KAlF4 (P4/mbm) | GW (G0W0@r²SCAN) | theoretical electronic band gap: 12.54 eV
cubic K₂Sn₂O₃ | evGW0 | theoretical electronic band gap: 2.62 eV
orthorhombic ZnUO₄ (Imma) | DD-r²SCANH with spin-orbit coupling | theoretical electronic band gap: 3.66 eV
cubic Lu₃RhZn₂N (Fd-3m) | GGA-PBEsol | theoretical electronic band gap: 0.00 eV
monazite-type YPO₄ | r²SCAN+rVV10 | theoretical electronic band gap: 6.41 eV; vs experimental value: YPO4 (I41/amd): optical gap 8.55 eV (powder, 7 K, exciton peak in VUV luminescence excitation spectrum)
orthorhombic SrB₂O₄ (Pbcn) | HSE | theoretical electronic band gap: 6.73 eV
PdHf18Sn5O48 (C2) | r²SCAN | theoretical electronic band gap: 2.24 eV
monoclinic Ba₂HgTeO₆ (C2/m) | DD-RSH-CAM with spin-orbit coupling | theoretical electronic band gap: 3.05 eV
ZnSc2Se4 (P63mc) | HSE | theoretical electronic band gap: 1.49 eV; vs experimental value: ZnSc2Se4 (Fd-3m): band gap 1.33 eV (powder, band-to-band photoluminescence peak)
TiTaO3N (P21/c) | HSE | theoretical electronic band gap: 3.26 eV
rhombohedral Y₂S₃ (R-3c) | r²SCAN | theoretical electronic band gap: 2.86 eV; vs experimental value: Y2S3 (monoclinic, P21/m): band gap 2.58 eV
rhombohedral GaSBr (R3m) | HSE06+D3 | theoretical electronic band gap: 2.65 eV
rhombohedral Y₁₅AgTi₁₅MoO₅₆ (R-3m) | HSE | theoretical electronic band gap: 2.38 eV
rhombohedral ordered MgSe₀.₅S₀.₅ (R-3m) | an optimally tuned hybrid with spin-orbit coupling | theoretical electronic band gap: 3.51 eV
tetragonal Y₂Mg₁₁Si (P4/nmm) | r²SCAN | theoretical electronic band gap: 0.00 eV
Ba2ZnGa (P21/m) | r²SCAN | theoretical electronic band gap: 0.00 eV
monoclinic In₃SeS₄ (Cm) | r²SCAN | theoretical electronic band gap: 0.00 eV
hexagonal Ba₂AgAsSe (P6₃/mmc) | G0W0 with spin-orbit coupling | theoretical electronic band gap: 1.15 eV
datolite-type GdGeBO₅ | HSE | theoretical electronic band gap: 6.18 eV
orthorhombic CsRbBa₃RhTa₃O₁₃ (Cmcm) | HSE | theoretical electronic band gap: 2.61 eV
triclinic GdAg₂₄InAl₆F₄₈ (P1) | HSE | theoretical electronic band gap: 2.82 eV
rhombohedral CeThO₄ (R-3m) | HSE | theoretical electronic band gap: 3.64 eV
tetragonal ordered Hg₀.₂₅Zn₀.₇₅Te (I-42m) | HSE06 with spin-orbit coupling | theoretical electronic band gap: 1.25 eV
rhombohedral In₃₂Sn₈GeS₃₁ (R3) | HSEsol | theoretical electronic band gap: 1.84 eV